Simulation summary

crystal, space group, expt., method, remark, formation energy per atom [eV/atom]
CaCs2I4, I4/mmm, -, PBEsol, -, -1.8
W2Ta, Cmmm, -, PBEsol, -, -0.1
ordered Ta0.25Nb0.75P, Cm, -, r2SCAN, -, -1.1
Al2Ga2Sc3N7, R-3m, -, LAK, doubtful: it includes the strain energy of another functional's geometry, -1.3
TaIr, Pnma, -, HSE06, doubtful: it includes the strain energy of another functional's geometry, -0.7
Ir7Ag, P4/mmm, -, PBEsol, -, 0.1
AlGa3P3N, Amm2, -, r2SCAN, -, -0.5
CdTi2C, R3m, -, PBEsol, -, -0.6
Cd2HgZnS4, P-4m2, -, PBEsol, -, -0.5
Ti2Pt2GeSi, P-4m2, -, HSE06, -, -1.1
Ag2Au2Ca2SiGe3, C2, -, HSE06, -, -0.4
Pt3Se4TeS, Cm, -, optB88-vdW, -, -0.4
V2CSi, Pmn21, -, r2SCAN, -, -0.4
Cu2WNbTa2, Cmmm, -, MACE-MPA-0 (machine-learned potential), -, 0.1
PbAl4Sb4S, R3m, -, PBEsol, -, -0.2
InPtZrLi, F-43m, -, vdW-DF3-opt2, -, -0.8
ZrHf2C3, I4/mmm, -, r²SCAN+SOC, -, -1.1
ZnPtAgSc, F-43m, -, PBEsol, -, -0.6
MoPt2-type Pt2V, -, formation enthalpy -111.6 kJ/mol (direct synthesis calorimetry at 1473 K), PET-OMat-S (machine-learned potential), -, -0.6
La3As2Te, Immm, -, HSE06, -, -1.9
Be2Li3NaTe4, Cm, -, r2SCAN, -, -0.8
WMg2O5, Cmcm, -, rMS-RPBEl, -, -2.3
Al2PtTi, Fm-3m, -, HSE06, doubtful: it includes the strain energy of another functional's geometry, -0.8
MgYAu2, Fm-3m, -, PBEsol, -, -0.8